With DFT-PBE, we obtain for zirconium silicon selenide (ZrSiSe) in P4/nmm a C44 of 75.40 GPa, a VRH Poisson's ratio of 0.210, a longitudinal wave velocity of the polycrystalline aggregate of 5.020 km/s, an isotropic aggregate V_S of 3.042 km/s and a θ_D^el of 376.0 K.
With MACE-MPA-0 (machine-learned potential), we obtain for AgCu3Co2Bi2 in R3m a C44 of 15.14 GPa.
With MACE-MPA-0 (machine-learned potential), we obtain for Ir6TaGeSi in P-6 a C44 of 66.38 GPa.
Calculations on Mn6Cu2CO in P4/mmm with MACE-MPA-0 (machine-learned potential) yield a C44 of 39.03 GPa, a VRH Poisson's ratio of 0.262, a longitudinal wave velocity of the polycrystalline aggregate of 4.926 km/s, an isotropic aggregate V_S of 2.797 km/s and a θ_D^el of 388.1 K.
With MACE-MPA-0 (machine-learned potential), we obtain for Ca3Cu3SbPAs in P-6 a C44 of 40.12 GPa.
With PET-OMAD-S (machine-learned potential), we obtain for Cd3BeSe3Te in P3m1 a C44 of 15.42 GPa, a VRH Poisson's ratio of 0.347, a longitudinal wave velocity of the polycrystalline aggregate of 3.699 km/s, an isotropic aggregate V_S of 1.792 km/s and a θ_D^el of 200.9 K.
Calculations on RuNiAl2 in Fm-3m with DFT-PBEsol yield a C44 of 124.3 GPa, a VRH Poisson's ratio of 0.295, a longitudinal wave velocity of the polycrystalline aggregate of 6.702 km/s, an isotropic aggregate V_S of 3.611 km/s and a θ_D^el of 517.9 K.
Calculations on L10 NiFe in P4/mmm with MEAM (force field) yield a C44 of 81.32 GPa, a VRH Poisson's ratio of 0.326, a longitudinal wave velocity of the polycrystalline aggregate of 5.761 km/s, an isotropic aggregate V_S of 2.929 km/s and a θ_D^el of 432.9 K. Experimentally, NiFe (alloy, Fm-3m) has a Debye temperature of 419 K (from elastic constants, from low-temperature single-crystal elastic constants).
With SevenNet-l3i5 (machine-learned potential), we obtain for Sc2InGaO6 in R3 a C44 of 67.49 GPa, a VRH Poisson's ratio of 0.325, a longitudinal wave velocity of the polycrystalline aggregate of 7.103 km/s, an isotropic aggregate V_S of 3.616 km/s and a θ_D^el of 529.7 K.
Calculations on Ga2InSb3 in P3m1 with DFT-PBEsol yield a C44 of 23.60 GPa, a VRH Poisson's ratio of 0.274, an estimated Vickers hardness (empirical correlation) of 3.943 GPa, a longitudinal wave velocity of the polycrystalline aggregate of 3.859 km/s, an isotropic aggregate V_S of 2.153 km/s and a θ_D^el of 228.6 K.
With DFT-PBEsol, we obtain for Li2AgGe in Fm-3m a C44 of 53.02 GPa and a VRH Poisson's ratio of 0.346.
With DFT-PBE, we obtain for copper indium diselenide (CuInSe2) in P63/mmc a C44 of 2.88 GPa and a VRH Poisson's ratio of 0.395. Measurements on CuInSe2 (I-42d) find a Poisson's ratio of 0.35 (polycrystal, 295 K, from pulse-echo speeds of sound).
Calculations on ScAl2GaO6 in R3 with MACE-MPA-0 (machine-learned potential) yield a C44 of 90.18 GPa, a VRH Poisson's ratio of 0.287, a longitudinal wave velocity of the polycrystalline aggregate of 8.564 km/s, an isotropic aggregate V_S of 4.677 km/s and a θ_D^el of 725.4 K.
Calculations on vanadium nitride (VN) in Fm-3m (under 9 GPa) with DFT-PBE yield a C44 of 132.2 GPa, a VRH Poisson's ratio of 0.289, a longitudinal wave velocity of the polycrystalline aggregate of 9.631 km/s, an isotropic aggregate V_S of 5.245 km/s and a θ_D^el of 853.2 K. Measurements on VN (Fm-3m) find a C44 of 133 GPa (film, line-focus acoustic microscopy) and a Poisson's ratio of 0.256 (film, VRH average of measured elastic constants). Measurements on VN (Fm-3m) at ambient pressure find a Debye temperature of 420 K (calorimetric).
Calculations on Zn5HgS6 in P3m1 with PET-OMat-S (machine-learned potential) yield a C44 of 28.52 GPa, a VRH Poisson's ratio of 0.295, a longitudinal wave velocity of the polycrystalline aggregate of 4.752 km/s, an isotropic aggregate V_S of 2.561 km/s and a θ_D^el of 307.4 K.
With DFT (LDA), we obtain for B2 AuZn a C44 of 59.54 GPa and a VRH Poisson's ratio of 0.423. As measured, it has a C44 of 66.6 GPa (single crystal, 0 K, resonant ultrasound spectroscopy).
Calculations on Ag2ZnSnO4 in P-3m1 with MACE-MPA-0 (machine-learned potential) yield a C44 of 5.48 GPa and a VRH Poisson's ratio of 0.410.
Calculations on TlInSSe in R3m with DFT-PBEsol yield a C44 of 25.89 GPa, a VRH Poisson's ratio of 0.302, a longitudinal wave velocity of the polycrystalline aggregate of 3.371 km/s, an isotropic aggregate V_S of 1.797 km/s and a θ_D^el of 204.1 K.
With MACE-MPA-0 (machine-learned potential), we obtain for CoCu in P-6m2 a C44 of 46.98 GPa, a VRH Poisson's ratio of 0.337, a longitudinal wave velocity of the polycrystalline aggregate of 5.210 km/s, an isotropic aggregate V_S of 2.581 km/s and a θ_D^el of 382.8 K.
With EAM (force field), we obtain for TiCuAl2 in P4/mmm (remark: doubtful: it relaxed to a cell whose proportions differ from the given one's by over 8%) a C44 of 47.20 GPa, a VRH Poisson's ratio of 0.303, a longitudinal wave velocity of the polycrystalline aggregate of 5.382 km/s, an isotropic aggregate V_S of 2.863 km/s and a θ_D^el of 379.4 K.
Calculations on LiAg2Al in Fm-3m with DFT-PBE yield a C44 of 55.68 GPa, a VRH Poisson's ratio of 0.301, a longitudinal wave velocity of the polycrystalline aggregate of 4.286 km/s, an isotropic aggregate V_S of 2.285 km/s and a θ_D^el of 301.8 K.
Calculations on Mn3Co6In2Sb in P-3m1 with PET-OMat-S (machine-learned potential) yield a C44 of 65.20 GPa.
Calculations on tungsten (W) with DFT-r2SCAN yield a C44 of 151.9 GPa, a VRH Poisson's ratio of 0.287, a longitudinal wave velocity of the polycrystalline aggregate of 5.277 km/s, an isotropic aggregate V_S of 2.886 km/s and a θ_D^el of 380.4 K. Experiment gives it a C44 of 161 GPa (cubic, single crystal, 298 K, adiabatic), a Poisson's ratio of 0.27 (polycrystal, 298 K), a longitudinal speed of sound of 5.41 km/s (polycrystal, drawn), a transverse speed of sound of 2.86 km/s (298 K) and a Debye temperature of 310 K (bcc, 298 K).
Calculations on MoNbN2 in P321 with MACE-MPA-0 (machine-learned potential) yield a C44 of 64.05 GPa.